Simulation summary

We ran r2SCAN on ScAsO4 in I-4, tetragonal and found that its ρ_calc is 2.260 g cm⁻³, its nearest-neighbor distance averaged over all atoms is 1.723 angstrom, its lattice constant a is 5.717 angstrom, its c-axis length is 8.267 angstrom and its average nearest-neighbor distance at the 4-coordinate As site is 1.675 angstrom. We ran LDA on Si3C in P-3m1 and found that its ρ_calc is 2.502 g cm⁻³, its nearest-neighbor distance averaged over all atoms is 2.066 angstrom, its lattice constant a is 3.551 angstrom, its c-axis length is 11.70 angstrom and its mean radius of the first coordination shell around the silicon site is 2.231 angstrom. When MoSSe in P-3m1, trigonal is calculated with PBE+D3(BJ), the ρ_calc is 6.201 g cm⁻³, the nearest-neighbor distance averaged over all atoms is 2.444 angstrom, the lattice constant a is 3.212 angstrom, the c-axis length is 12.41 angstrom and the average nearest-neighbor distance at the 6-coordinate Mo site is 2.464 angstrom. When TaSi2C3 in Imm2, orthorhombic is calculated with PBE, the ρ_calc is 6.437 g cm⁻³, the nearest-neighbor distance averaged over all atoms is 1.940 angstrom, the lattice constant a is 3.158 angstrom, the cell parameter along the b axis is 9.752 angstrom, the c-axis length is 4.576 angstrom and the average nearest-neighbor distance at the 4-coordinate Ta site is 2.109 angstrom. When orthorhombic perovskite LaCrO3 (spins alternating (010) planes) is calculated with PBE, the ρ_calc is 6.618 g cm⁻³ and the nearest-neighbor distance averaged over all atoms is 2.083 angstrom. Experiment gives LaCrO3 (Pnma) a density of 6.7 g/cm³. We ran PBEsol on TaMnB2 in Amm2, orthorhombic and found that its ρ_calc is 11.01 g cm⁻³, its nearest-neighbor distance averaged over all atoms is 2.035 angstrom, its lattice constant a is 3.025 angstrom, its cell parameter along the b axis is 3.156 angstrom, its c-axis length is 8.141 angstrom and its average nearest-neighbor distance at the 7-coordinate Ta site is 2.330 angstrom. We ran PBE+D3(BJ) on 3R β-In2Se3 and found that its ρ_calc is 6.211 g cm⁻³, its nearest-neighbor distance averaged over all atoms is 2.721 angstrom, its lattice constant a is 3.979 angstrom, its c-axis length is 27.29 angstrom and its average nearest-neighbor distance at the 6-coordinate In site is 2.807 angstrom. In experiments on it, a = 4.05 Å (β, rhombohedral layered). In experiments on In2Se3 (phase not stated), the density is 5.7 g/cm³. When Zn3Ge2 in P4/mbm, tetragonal is calculated with PBE, the ρ_calc is 6.169 g cm⁻³, the nearest-neighbor distance averaged over all atoms is 2.662 angstrom, the lattice constant a is 6.813 angstrom, the c-axis length is 3.960 angstrom and the mean radius of the first coordination shell around the zinc site is 3.118 angstrom. We ran PBEsol on TaMoCN in Cm, monoclinic and found that its ρ_calc is 12.03 g cm⁻³, its nearest-neighbor distance averaged over all atoms is 2.168 angstrom, its lattice constant a is 7.576 angstrom, its cell parameter along the b axis is 2.918 angstrom, its c-axis length is 5.052 angstrom and its interaxial angle β in the conventional cell is 131.5 deg. When Rb2VNbO6 in Fm-3m, cubic is calculated with r2SCAN, the ρ_calc is 5.541 g cm⁻³, the nearest-neighbor distance averaged over all atoms is 2.107 angstrom, the lattice constant a is 7.897 angstrom and the average nearest-neighbor distance at the 6-coordinate V site is 1.923 angstrom. When InP in R-3m, rhombohedral is calculated with PBE, the ρ_calc is 4.545 g cm⁻³, the nearest-neighbor distance averaged over all atoms is 2.413 angstrom, the lattice constant a is 4.197 angstrom, the c-axis length is 20.95 angstrom and the average nearest-neighbor distance at the 4-coordinate In site is 2.665 angstrom. In experiments on InP (cubic -43m, F-43m), the density is 4787 kg/m³. We ran PBEsol on wurtzite InSb in P63mc and found that its ρ_calc is 5.673 g cm⁻³, its nearest-neighbor distance averaged over all atoms is 2.820 angstrom, its lattice constant a is 4.598 angstrom, its c-axis length is 7.564 angstrom and its average nearest-neighbor distance at the 4-coordinate Sb site is 2.823 angstrom. Experimentally, InSb (P63mc) has a = 4.571, c = 7.522 Å (nanostructure, X-ray diffraction). Experimentally, InSb (cubic, F-43m) has a density of 5.775 g/cm³ (300 K). When Sr2ZrPbO6 in P4/m is calculated with PBEsol, the ρ_calc is 6.651 g cm⁻³, the nearest-neighbor distance averaged over all atoms is 2.194 angstrom, the lattice constant a is 5.792 angstrom, the c-axis length is 4.240 angstrom and the average nearest-neighbor distance at the 6-coordinate Pb site is 2.144 angstrom. When fcc Ru is calculated with LDA, the ρ_calc is 12.73 g cm⁻³, the nearest-neighbor distance averaged over all atoms is 2.651 angstrom, the lattice constant a is 3.750 angstrom and the average nearest-neighbor distance at the 12-coordinate Ru site is 2.651 angstrom. When Ru (close-packed hexagonal, P63/mmc) is measured, the density is 12.37 g/cm³ (298 K). When ordered GaTe0.5S0.5 in Ima2, orthorhombic is calculated with PBEsol, the ρ_calc is 5.305 g cm⁻³, the nearest-neighbor distance averaged over all atoms is 2.585 angstrom, the lattice constant a is 6.202 angstrom, the cell parameter along the b axis is 7.740 angstrom, the c-axis length is 7.801 angstrom and the mean radius of the first coordination shell around the gallium site is 3.079 angstrom. We ran rev-vdW-DF2 on PbMnTiO4 in I4mm, tetragonal and found that its ρ_calc is 7.005 g cm⁻³, its nearest-neighbor distance averaged over all atoms is 2.005 angstrom, its lattice constant a is 3.620 angstrom, its c-axis length is 13.53 angstrom and its average nearest-neighbor distance at the 4-coordinate Mn site is 1.849 angstrom. We ran PBEsol on Sc3BSn in Pm-3m, cubic and found that its ρ_calc is 4.497 g cm⁻³, its nearest-neighbor distance averaged over all atoms is 2.493 angstrom, its lattice constant a is 4.604 angstrom and its average nearest-neighbor distance at the 12-coordinate Sn site is 3.256 angstrom. In experiments on Sc3BSn (Pm-3m), a = 4.571 Å (diffraction). When HfPtSi in Pnma, orthorhombic is calculated with PBEsol, the ρ_calc is 14.09 g cm⁻³, the nearest-neighbor distance averaged over all atoms is 2.549 angstrom, the lattice constant a is 6.525 angstrom, the cell parameter along the b axis is 3.869 angstrom, the c-axis length is 7.502 angstrom and the average nearest-neighbor distance at the 15-coordinate Hf site is 3.020 angstrom. When HfPtSi (Pnma) is measured, a = 6.544, b = 3.88, c = 7.5 Å (X-ray diffraction, on the paper's own axes). We ran PBE+D3(BJ) on ScInSe2Te in R3m, rhombohedral and found that its ρ_calc is 5.722 g cm⁻³, its nearest-neighbor distance averaged over all atoms is 2.755 angstrom, its lattice constant a is 3.971 angstrom, its c-axis length is 28.39 angstrom and its average nearest-neighbor distance at the 6-coordinate In site is 2.823 angstrom. When 2H delafossite CuInO2 is calculated with PBE, the ρ_calc is 6.117 g cm⁻³, the nearest-neighbor distance averaged over all atoms is 1.943 angstrom, the lattice constant a is 3.360 angstrom, the c-axis length is 11.68 angstrom and the shortest Cu–X distance (X any atom) is 1.852 angstrom. We ran PBEsol on Cd2PCl in R3m, rhombohedral and found that its ρ_calc is 4.448 g cm⁻³, its nearest-neighbor distance averaged over all atoms is 2.521 angstrom, its lattice constant a is 4.280 angstrom, its c-axis length is 20.57 angstrom and its average nearest-neighbor distance at the 4-coordinate P site is 2.469 angstrom. When TaAl5 in R-3c, rhombohedral is calculated with PBE, the ρ_calc is 5.350 g cm⁻³, the nearest-neighbor distance averaged over all atoms is 2.755 angstrom, the lattice constant a is 5.051 angstrom, the c-axis length is 26.63 angstrom and the average nearest-neighbor distance at the 12-coordinate Ta site is 2.843 angstrom. When In3GaSb4 in Amm2 is calculated with PBEsol, the ρ_calc is 5.654 g cm⁻³, the nearest-neighbor distance averaged over all atoms is 2.739 angstrom, the lattice constant a is 4.539 angstrom, the cell parameter along the b axis is 9.088 angstrom, the c-axis length is 12.83 angstrom and the average nearest-neighbor distance at the 4-coordinate Sb site is 2.781 angstrom. When Sc5Y2N7 in R-3m, rhombohedral is calculated with PBE, the ρ_calc is 4.777 g cm⁻³, the nearest-neighbor distance averaged over all atoms is 2.310 angstrom, the lattice constant a is 3.276 angstrom, the c-axis length is 56.16 angstrom and the average nearest-neighbor distance at the 6-coordinate Y site is 2.385 angstrom. We ran PBEsol on Be4TeSe3 in P-43m and found that its ρ_calc is 4.573 g cm⁻³, its nearest-neighbor distance averaged over all atoms is 2.263 angstrom, its lattice constant a is 5.259 angstrom and its average nearest-neighbor distance at the 4-coordinate Be site is 2.279 angstrom. When ordered HgSe0.4Te0.6 in Cm, monoclinic is calculated with r2SCAN, the ρ_calc is 7.742 g cm⁻³, the nearest-neighbor distance averaged over all atoms is 2.744 angstrom, the lattice constant a is 15.08 angstrom, the cell parameter along the b axis is 4.556 angstrom, the c-axis length is 11.11 angstrom and the interaxial angle β in the conventional cell is 119.9 deg. We ran PBE+D3(BJ) on ReVS4 in P-6m2, hexagonal and found that its ρ_calc is 6.253 g cm⁻³, its nearest-neighbor distance averaged over all atoms is 2.362 angstrom, its lattice constant a is 3.132 angstrom, its c-axis length is 11.42 angstrom and its average nearest-neighbor distance at the 6-coordinate Re site is 2.394 angstrom. We ran PBE+D3(BJ) on AlBP2 in P-3m1 and found that its ρ_calc is 2.760 g cm⁻³, its nearest-neighbor distance averaged over all atoms is 2.090 angstrom, its lattice constant a is 3.251 angstrom, its c-axis length is 13.11 angstrom and its average nearest-neighbor distance at the 3-coordinate P site is 2.135 angstrom. When PtNbSe2Te2 in P3m1, trigonal is calculated with PBE+D3(BJ), the ρ_calc is 8.514 g cm⁻³, the nearest-neighbor distance averaged over all atoms is 2.635 angstrom, the lattice constant a is 3.596 angstrom, the c-axis length is 12.21 angstrom and the average nearest-neighbor distance at the 6-coordinate Pt site is 2.619 angstrom. When SiSn in P63mc is calculated with PBEsol, the ρ_calc is 4.521 g cm⁻³, the nearest-neighbor distance averaged over all atoms is 2.593 angstrom, the lattice constant a is 4.228 angstrom, the c-axis length is 6.964 angstrom and the shortest Sn–X distance (X any atom) is 2.593 angstrom. We ran PBE on Ca2CoReO6 in I4/m, tetragonal and found that its ρ_calc is 5.961 g cm⁻³, its nearest-neighbor distance averaged over all atoms is 2.025 angstrom, its lattice constant a is 5.493 angstrom, its c-axis length is 7.780 angstrom and its average nearest-neighbor distance at the 12-coordinate Ca site is 2.765 angstrom. We ran r2SCAN on HfMoN2 in P-6m2, hexagonal and found that its ρ_calc is 9.973 g cm⁻³, its nearest-neighbor distance averaged over all atoms is 2.092 angstrom, its lattice constant a is 3.623 angstrom, its c-axis length is 4.430 angstrom and its average nearest-neighbor distance at the 4-coordinate Mo site is 2.123 angstrom.